Simulation summary

Q: What does HSE06@PBE give for BiNaO$_{6}$Zr$_{2}$ [P4/mmm, No. 123]?
A: The calculated smallest direct gap is 3.931 eV.

Task: estimate the HSE06@PBE result for SSeZn$_{2}$ [P3m1, No. 156] (-1.5% axial strain in the [11$\bar{2}$0] direction).
Answer: calculated smallest direct gap 2.336 eV

Q: What does PBE0 give for BaO$_{6}$SrTiZr [Pmm2, No. 25]?
A: The calculated smallest direct gap is 4.907 eV.

Task: estimate the GW (G₀W₀@PBE) result for Sn4S3Se5 [Cm] (-4.5% biaxial strain in the (010) plane) (remark: doubtful).
Answer: calculated smallest direct gap 0.646 eV

Task: estimate the HSE06@PBE result for C$_{5}$Si$_{4}$Sn [Imm2, No. 44] (+1% equibiaxial strain in (001)).
Answer: calculated smallest direct gap 1.826 eV

Q: What does GW (G₀W₀@PBE) give for GaN$_{2}$Y [P3m1, No. 156]?
A: The calculated smallest direct gap is 1.901 eV.

Task: estimate the HSE06@PBE result for GeO$_{8}$Si$_{2}$Sn [P1, No. 1] (uniaxial strain ∥ [001]: +1.5%, transverse dimensions constant).
Answer: calculated smallest direct gap 5.327 eV

Measurements on Bi2ClLaO4 (P21/c) find a band gap of 2.79 eV (powder, optical absorption edge).
Q: What does GW (G₀W₀@PBE) give for Bi$_{2}$ClLaO$_{4}$ [P4/mmm, No. 123]?
A: The calculated smallest direct gap is 2.241 eV.

Task: estimate the GLLB-SC result for InGaAl4As6 [P3m1] (constrained to the InGaAl4P6 lattice).
Answer: calculated smallest direct gap 1.792 eV

Q: What does DFT-HSE06 give for Pb$_{3}$S$_{5}$Sn$_{2}$ [C2/m, No. 12] (shear strain of +1.12% between the [100] and [010] directions)?
A: The calculated smallest direct gap is 0.395 eV.

Q: What does DFT-PBE give for Al$_{2}$GaN$_{4}$Sc [Pm, No. 6] (+3% equibiaxial strain in (010))?
A: The calculated smallest direct gap is 2.987 eV.

Task: estimate the HSE06@PBE result for Ga2Al2Se3S [P3m1] (at 3 GPa).
Answer: calculated smallest direct gap 2.513 eV

Task: estimate the rev-vdW-DF2 result for Ge$_{3}$O$_{8}$Pb$_{5}$ [Cm, No. 8] (-3% biaxial strain parallel to (010), zero out-of-plane strain).
Answer: calculated smallest direct gap 0.712 eV

Task: estimate the DFT-HSE06 result for Sn3Ge3N8 [R-3m] (+2.25% biaxial strain in the (0001) plane).
Answer: calculated smallest direct gap 1.853 eV

Q: What does SCAN give for Al$_{3}$In$_{5}$N$_{8}$ [C2/m, No. 12] (+0.5% equibiaxial strain in (010))?
A: The calculated smallest direct gap is 1.602 eV.

Q: What does HSE06@PBE give for Ga$_{4}$SSe$_{2}$Te [P3m1, No. 156] (-3.6% equibiaxial strain in (0001))?
A: The calculated smallest direct gap is 1.214 eV.

Q: What does PBE0 give for HfSi2O6 [C222]?
A: The calculated smallest direct gap is 7.541 eV.

Q: What does vdW-DF-cx give for BaNi2P2O8 [R-3] (+0.5% biaxial strain in the (10-10) plane)?
A: The calculated smallest direct gap is 1.477 eV.

Task: estimate the GW (G₀W₀@PBE) result for fluorite-type BaCl$_{2}$ (+0.5% axial strain in the [001] direction).
Answer: calculated smallest direct gap 7.952 eV

Q: What does optB88-vdW give for S$_{5}$Se$_{3}$W$_{4}$ [Pm, No. 6] (Pm ordered phase, 25% dissimilar pairs)?
A: The calculated smallest direct gap is 1.398 eV.

Task: estimate the GLLB-SC result for cubic perovskite O$_{3}$PbTi.
Answer: calculated smallest direct gap 3.052 eV

Q: What does GW (G₀W₀@PBE) give for OsGe [P213]?
A: The calculated smallest direct gap is 0.699 eV.

Task: estimate the DFT-r2SCAN result for Ga5AlN6 [P3m1] (-1.2% biaxial strain in the (0001) plane).
Answer: calculated smallest direct gap 2.830 eV

Task: estimate the HSE06@PBE result for Mg$_{3}$O$_{4}$Zn [Pm$\bar{3}$m, No. 221] (-1.2% axial strain in the [111] direction).
Answer: calculated smallest direct gap 5.169 eV